Calculated properties

- Sc3In2N5 [C2/m]: DFT-r2SCAN ΔE$_f$ -1.27 eV atom⁻¹
- Fe2TeS3 [Pm]: DFT-r2SCAN (remark: doubtful: it includes the strain energy of another functional's geometry) ΔE$_f$ -0.30 eV atom⁻¹
- ordered Ba$_{0.5}$Sr$_{0.5}$O [P4/mmm, No. 123]: MACE-MPA-0 (machine-learned potential) ΔE$_f$ -2.68 eV atom⁻¹
- hafnium silicate (HfSiO$_4$) [I4$_1$/amd, No. 141]: DFT-PBEsol ΔE$_f$ -3.31 eV atom⁻¹; vs measured: formation enthalpy = -2050 kJ/mol (powder, 298 K, drop solution calorimetry)
- HfMoSi [Pnma, No. 62]: DFT-PBEsol ΔE$_f$ -0.75 eV atom⁻¹
- InAlPSb [Pm, No. 6]: PET-MAD-S 1.6 (machine-learned potential) ΔE$_f$ -0.31 eV atom⁻¹
- ordered InAs$_{0.75}$Sb$_{0.25}$ [I$\bar{4}$2m, No. 121]: PBE+D3(BJ) ΔE$_f$ -0.14 eV atom⁻¹
- LuSiGeNbO$_8$ [I$\bar{4}$m2, No. 119]: DFT-PBEsol (remark: doubtful: it includes the strain energy of another functional's geometry) ΔE$_f$ -2.64 eV atom⁻¹
- CoAg [P$\bar{6}$m2, No. 187]: DFT (LDA) ΔE$_f$ 0.49 eV atom⁻¹
- NaSnP [P6$_3$mc, No. 186]: DFT (LDA) ΔE$_f$ -0.32 eV atom⁻¹
- Zr$_3$Ru$_3$VSi$_2$ [P$\bar{6}$2m, No. 189]: vdW-DF-C09 (remark: doubtful: it includes the strain energy of another functional's geometry) ΔE$_f$ -0.74 eV atom⁻¹
- ordered Ga$_{0.75}$Al$_{0.25}$N [Pm, No. 6]: DFT-PBE (remark: doubtful: it includes the strain energy of another functional's geometry) ΔE$_f$ -0.82 eV atom⁻¹